Q: What does HSEsol give for Cs$_2$YSb$_4$O$_{12}$F in R-3, #148?
A: The mean atomic volume is 17 Å3/atom.

Task: estimate the DFT-r2SCAN result for W$_{33}$C$_{46}$ in P321, #150.
Answer: mean atomic volume 10 Å3/atom

Q: What does DFT-r2SCAN give for Ta4WCN4 in C2?
A: The mean atomic volume is 11 Å3/atom.

Task: estimate the r2SCAN+rVV10 result for CsScC6Te2 in P21/m.
Answer: mean atomic volume 23 Å3/atom

Task: estimate the DFT-r2SCAN result for Na8Bi3Nb5O24 in R3.
Answer: mean atomic volume 13 Å3/atom

Task: estimate the r2SCAN+rVV10 result for K$_2$Pt$_2$In in P-3m1, #164.
Answer: mean atomic volume 26 Å3/atom

Task: estimate the HSE06+D3 result for ZnGa$_2$SeS$_3$ in Pnma, #62.
Answer: mean atomic volume 21 Å3/atom

Q: What does r2SCAN+rVV10 give for ordered SbTe$_{0.5}$Se$_{2.5}$ in Cmcm, #63?
A: The mean atomic volume is 32 Å3/atom.

Task: estimate the DFT-r2SCAN result for NaNiVO$_4$ in P4$_1$22, #91.
Answer: mean atomic volume 11 Å3/atom

Task: estimate the DFT-r2SCAN result for Ca$_3$AuSi$_4$ in P-6, #174.
Answer: mean atomic volume 23 Å3/atom

Q: What does DFT-r2SCAN give for half-Heusler HfPdSn in F-43m, #216?
A: The mean atomic volume is 21 Å3/atom.
In the lab, HfPdSn (F-43m) shows a volume of 20.83 Å³/atom (diffraction).

Task: estimate the DFT-PBEsol result for Au$_2$Ti$_4$N$_3$ in P-3m1, #164.
Answer: mean atomic volume 12 Å3/atom

Task: estimate the DFT-r2SCAN result for ScTeS in C2/m, #12.
Answer: mean atomic volume 28 Å3/atom

Q: What does DFT-r2SCAN give for ordered Hf$_{1.5}$Ti$_{0.5}$O$_3$ in Cmm2, #35?
A: The mean atomic volume is 11 Å3/atom.

Q: What does DFT-PBEsol give for BaPd in Cmcm, #63?
A: The mean atomic volume is 29 Å3/atom.

Task: estimate the DFT-r2SCAN result for Ca$_2$Eu(BO$_3$)$_2$ in C2/c, #15.
Answer: mean atomic volume 12 Å3/atom